Computed values

wurtzite ZnS [P63mc] was studied in SG4 (remark: without LO-TO splitting), where its highest Γ-point phonon frequency equals 336 cm^-1. In the lab, ZnS (F-43m) shows a highest zone-centre phonon of 277.5 cm⁻¹ (16 K, Raman scattering).

Within HSE06, MgSe2 [Pnnm] is found to have a calculated E_g (direct) of 2.220 eV.

Within r2SCAN+D3(BJ), MgLaAg2Ga2 [P-3m1] is found to have a mean density of states in a window of roughly ±0.2 eV centred on E_F of 0.537 states/eV per atom.

Sr2AlO3H [I4mm] (-1.5% biaxial strain in the (110) plane) was studied in PBEsol, where its ε(0) equals 11.6.

Sc4Ti2MgZnN2 [I4/mmm] was studied in optB88-vdW (remark: doubtful: it includes the strain energy of another functional's geometry), where its ΔE_mix vs. P4/mmm Sc2TiZnN and P4/mmm Sc2TiMgN equals 9.416 meV/atom.

Within r2SCAN+D3(BJ)-ATM, BaAl2O4 [I41/a] is found to have an average volume per atom of 13.1 Å3/atom. In experiments on BaAl2O4 (P6322), the volume is 14.88 Å³/atom (diffraction).

InGa3N4 [R3m] was studied in HISS, where its calculated E_g (direct) equals 2.477 eV. Experiment gives In0.25Ga0.75N (alloy, wurtzite, P63mc) a band gap of 2.71 eV (film, spectroscopic ellipsometry).

Within PBEsol, cubic Laves phase YbCo2 (+3% (001) biaxial strain, out-of-plane dimension fixed) is found to have a mean nearest-neighbour (NN) spacing of 2.649 Å, a minimum first-shell distance around Yb of 2.920 Å and a largest Yb–ligand distance in the first coordination shell of 3.094 Å.